First-principles data

At the DFT-r2SCAN level, caesium niobate (CsNbO3) (R3m, rhombohedral) shows a volume of 15.4 Å³ per atom. Experimentally, CsNbO3 (P21/c) has a volume of 18.67 Å³/atom (diffraction).
According to TPSS, Al4Si (I4/m, tetragonal) has a volume of 15.6 Å³ per atom.
At the BEEF-vdW level, Mg2CdZn2O5 (R3m) shows a volume of 13.3 Å³ per atom.
According to DFT-r2SCAN, strontium peroxide (SrO2) (Cmcm, orthorhombic) has a volume of 17.4 Å³ per atom. As measured, SrO2 (I4/mmm) has a volume of 13.76 Å³/atom (diffraction).
At the CAM-B3LYP level, B3 beryllium telluride shows a volume of 22.4 Å³ per atom.
At the r²SCAN+SOC level, Mo4HfSc (F-43m, cubic) (external pressure of 2.5 GPa) shows a volume of 17.7 Å³ per atom.
According to r²SCAN+SOC, GaTiLu (P4/nmm, tetragonal) has a volume of 20.3 Å³ per atom.
At the MACE-MPA-0 (machine-learned potential) level, Zr2Ni2Sn (Cmmm) shows a volume of 17.7 Å³ per atom. Measurements on Zr2Ni2Sn (P4/mbm) find a volume of 17.05 Å³/atom (diffraction).
According to r²SCAN+D3(BJ), AsO2 (Im-3m) (remark: doubtful) has a volume of 11.2 Å³ per atom. As measured, AsO2 (Pnma) has a volume of 13.63 Å³/atom (diffraction).
According to MACE-MPA-0+D3(BJ) (machine-learned potential), AlBi2Ca2BO8 (Cm, monoclinic) has a volume of 13.7 Å³ per atom.
At the PET-OMAD-S (machine-learned potential) level, Zr6C5 (C2/m) shows a volume of 14.0 Å³ per atom.
According to DFT (LDA), FeSi (Pm-3m) has a volume of 9.9 Å³ per atom.
According to PET-OMat-S (machine-learned potential), β-TaNO (P21/c, monoclinic) has a volume of 10.9 Å³ per atom. Experiment gives it a volume of 10.76 Å³/atom (diffraction).
At the MACE-MPA-0 (machine-learned potential) level, CrAu5 (Cmmm) (-0.75% biaxial strain in the (001) plane) shows a volume of 17.7 Å³ per atom.
According to HISS, CoFe2Ge (P4/mmm, tetragonal) (ε_biax = -0.5% in the (100) plane) has a volume of 12.9 Å³ per atom.
At the DFT-r2SCAN level, AgRbSe (P4/nmm, tetragonal) shows a volume of 28.3 Å³ per atom.
At the WC level, silver zinc tin sulfide (Ag2ZnSnS4) (I-42m, tetragonal) (ε_biax = +1.5% in the (001) plane) shows a volume of 22.9 Å³ per atom.
At the DFT-PBEsol level, ZnSbSe (Pmn21, orthorhombic) shows a volume of 22.5 Å³ per atom.
At the MACE-MPA-0+D3(BJ) (machine-learned potential) level, Hg3ZnTe4 (Amm2) shows a volume of 33.5 Å³ per atom.
According to DFT-r2SCAN, yttrium oxyselenide (Y2O2Se) (I4/mmm, tetragonal) has a volume of 17.6 Å³ per atom.
According to SevenNet-l3i5+D3(BJ) (machine-learned potential), chalcopyrite magnesium silicon arsenide (ε_biax = +1.5% in the (001) plane) has a volume of 23.2 Å³ per atom.
At the DFT-PBEsol level, Mn3Ni (Pm-3m) (remark: doubtful) shows a volume of 10.3 Å³ per atom.
According to PET-OMAD-S (machine-learned potential), Ge3SiO8 (Immm) has a volume of 9.0 Å³ per atom.
At the revTPSS level, In2CuPSe2 (I-4m2, tetragonal) (external pressure of 8 GPa) shows a volume of 22.6 Å³ per atom.
At the DFT-r2SCAN level, MgRbP (P4/nmm, tetragonal) shows a volume of 26.7 Å³ per atom.
At the SG4 level, In2AlTi6N3 (C2/m, monoclinic) shows a volume of 13.7 Å³ per atom.
According to DFT-PBEsol, ScEu4Ba (P4/mmm, tetragonal) has a volume of 37.6 Å³ per atom.
At the PET-MAD-S 1.6 (machine-learned potential) level, MgTl2GeS4 (I-42m, tetragonal) shows a volume of 24.6 Å³ per atom.
According to SevenNet-0 (machine-learned potential), LaZrNO2 (I212121) has a volume of 14.5 Å³ per atom.
At the DFT-r2SCAN level, Be2PN3 (Cmc21) (at 5 GPa) shows a volume of 7.6 Å³ per atom.
According to MS0, Zr4CO (P2/m, monoclinic) has a volume of 16.6 Å³ per atom.
According to rev-vdW-DF2, GaIn2Sc3N6 (P3m1, trigonal) has a volume of 14.4 Å³ per atom.